First-principles data

We ran AM05 on Co3CuAl4 [P4/mmm] (+2.4% uniaxial strain along [100]) and found that its DOS within ~0.2 eV of EF is 0.443 states/eV per atom.
When Sc2S2Se [R3m, No. 160] is calculated with r2SCAN+D3(BJ), the electron effective mass m* is 0.65 m_0.
Measurements on unstrained C18H8N4O2 (C2/m) find a volume of 10.04 Å³/atom (296 K, diffraction). We ran rVV10 on C18H8N4O2 [C2/m, No. 12] (+1% uniaxial strain along [100]) and found that its volume per atom is 10 Å3/atom.
When SrZrSe3 [Pnma, No. 62] is calculated with r2SCAN, the volume per atom is 26 Å3/atom.